Within GGA-PBEsol, delta-titanium nitride is found to have an E_f of -1.9 eV atom⁻¹. When it is measured, the formation enthalpy is -336 kJ/mol (NaCl type, 298 K). A 2D sheet of In2SeS (R3m) (4 layers) was studied in rev-vdW-DF2 (remark: doubtful), where its ionization potential (IP) equals 5.7 eV. Al2AsPO8 (I-4) was studied in MACE-MPA-0+D3(BJ) (machine-learned potential), where its mean atomic volume equals 16 Å^3/atom. A Cd_In center in ScInSi2O7 (C2) (1 in 4) was studied in GGA-PBEsol, where its net μ_spin per cell equals 1 Bohr magnetons and its largest local spin magnetic moment μ_spin equals 0.143 Bohr magnetons. A 2D sheet of carbon was studied in HSE (remark: doubtful), where its vacuum work function equals 4.3 eV. A 2D sheet of 1T-hafnium disulfide (P-3m1) (2 layers) was studied in LDA, where its E_vac − E_CBM equals 5.5 eV. Pb2SnO3 (P2_1/m) was studied in LDA, where its theoretical E_gap equals 0.2 eV. Within GGA-PBEsol, a (110)-oriented indium bismuthide surface (F-43m) (11.9 Å film) is found to have a mean nearest-neighbour distance of 2.897 Å, a geometric slab thickness excluding atomic radii of 10.07 Å and a smallest interatomic separation of 2.878 Å. Within GGA-PBEsol, the (11-20) surface of BAlAsSb (R3m) (3.9 Å film) is found to have an E_vac − E_CBM of 4.1 eV. Within GGA-PBEsol, a (100)-oriented Pd2GaSb surface (Pmn2_1) (3.7 Å film) is found to have a surface energy per unit area of 1.1 J/m^2. An In_Pt center in TaPtSe4 (P-3m1) (1 in 4) was studied in rev-vdW-DF2, where its density of states N(E) averaged over approximately E_F ± 0.4 eV equals 0.483 states/eV per atom. Within RPBE, a V_Ti^{×} center in orthorhombic perovskite barium titanate (30-atom cell, from the pure elements) (remark: doubtful: it includes the strain energy of another functional's geometry) is found to have a defect formation energy of 13.8 eV. Within MEAM (force field), CoPt (P2/m) is found to have a mean atomic volume of 14 Å^3/atom. Measurements on CoPt (P4/mmm) find a volume of 13.34 Å³/atom (diffraction). Within LDA, a (11-20)-oriented Ga3In2Sb5 surface (R3m) (6.7 Å film) (remark: doubtful: it includes the strain energy of another functional's geometry) is found to have a surface energy per unit area of 0.6 J/m^2. Within r²SCAN, Ga2AlAsSb2 (P3m1) is found to have an E_f of -0.3 eV atom⁻¹. YAgSe2 (P3m1) was studied in LDA (remark: doubtful), where its average electron effective mass equals 0.72 m_0. Within GGA-PBE, In2GaNAs2 (Imm2) is found to have a mean atomic volume of 22 Å^3/atom. Ti2CN (P4/mmm) was studied in GGA-PBE, where its density of states N(E) averaged over approximately E_F ± 0.2 eV equals 0.319 states/eV per atom and its average electron speed at the Fermi level equals 5.923 10⁵ m/s. Within GGA-PBEsol, Al5InP2As3Sb (Cm) is found to have an average electron effective mass of 0.32 m_0. a (11-20)-oriented Si2GeSn surface (R3m) (6.2 Å film, hydrogen-capped) was studied in PBE+D3(BJ), where its ionization potential (IP) equals 4.7 eV. Within r²SCAN, a V_Al^{×} center (site 5 of 6) in Al2PAs (P3m1) (48-atom cell) (remark: doubtful: the moment doesn't fit the electron count, so bands are partly filled on this k-mesh) is found to have a net μ_spin per cell of 1.378 Bohr magnetons and a largest local spin magnetic moment μ_spin of 0.201 Bohr magnetons. A 2D sheet of alpha-molybdenum trioxide (2 layers) was studied in PBE0@PBE, where its ionization potential (IP) equals 10.0 eV. Experimentally, MoO3 (Pnma) has an ionisation energy of 9.5 eV. a (0001)-oriented phenacite-type germanium nitride surface (7.7 Å film) was studied in GGA-PBE, where its E_vac − E_CBM equals 5.0 eV. Within LDA, a (10-10)-oriented TaMoN2 surface (P-3m1) (7.4 Å film) is found to have a density of states N(E) averaged over approximately E_F ± 0.2 eV of 0.390 states/eV per atom. Ta2NbP3 (C2) was studied in r2SCAN+D3(BJ), where its density of states N(E) averaged over approximately E_F ± 0.4 eV equals 0.192 states/eV per atom. A 2D sheet of InGaSe2 (P3m1) (2 layers) was studied in PBE0@PBE (remark: doubtful), where its E_vac − E_CBM equals 4.1 eV. K2Ag2SiGeO6 (C2) was studied in r²SCAN, where its E_f equals -1.7 eV atom⁻¹. Within LDA, a (10-10)-oriented MnFeTe2 surface (P-3m1) (14.4 Å film) is found to have a theoretical E_gap of 0.0 eV. Within r²SCAN, NaLiCu2O2 (Immm) is found to have an average electron effective mass of 0.77 m_0. Within r²SCAN, Ag substituting for Zn in CdZnSeTe (R3m) (1 in 7) is found to have a substitutional energy of 1.7 eV. Within GGA-PBE, the (11-20) surface of TaWC (P3m1) (9.2 Å film) is found to have a density of states N(E) averaged over approximately E_F ± 0.2 eV of 0.661 states/eV per atom. Within GGA-PBE, a neutral Mg interstitial in MgCd3S4 (Amm2) (32-atom cell, from the pure elements) is found to have a defect formation energy of 1.5 eV.